Simulation summary

| Formula | Space group | Functional | Result | expt. |
|---|---|---|---|---|
| InB3P4 | P3m1, No. 156 | r2SCAN+rVV10 | length of lattice vector a 3.136 angstrom; c 13.88 angstrom; theoretical density 3.809 g/cc; mean distance to the closest neighbouring atom 2.024 angstrom | - |
| antiperovskite Ba3SnO | Pm-3m | DFT-r2SCAN | length of lattice vector a 5.464 angstrom; theoretical density 5.565 g/cc; mean distance to the closest neighbouring atom 2.958 angstrom | a = 5.444 Å (single crystal, 295 K, single-crystal XRD) |